Calculated properties

GW (G₀W₀@r²SCAN) run on Mg4ZnS5 (R3m, rhombohedral) finished: calculated band-gap energy = 4.46 eV
GAM run on ZnSnO3 (I4/mcm) finished: calculated lowest direct band-gap energy E_dir = 0.548 eV; vs expt.: ZnSnO3 (R-3): band gap 3.7 eV (powder, optical absorption)
MACE-MPA-0 (machine-learned potential) run on InAlO3 (R3c, rhombohedral), in the BiAlO3 lattice finished: second-order elastic constant C44 = 50.79 GPa, Hill-averaged Poisson ratio = 0.253, longitudinal wave speed cL in a polycrystal = 5.913 km s⁻¹, S-wave velocity of the polycrystalline material = 3.402 km s⁻¹, θD from elastic constants = 496.7 K
r2SCAN run on Cu3Ni (P63/mmc, hexagonal) finished: atomic volume = 11.2 A^3/atom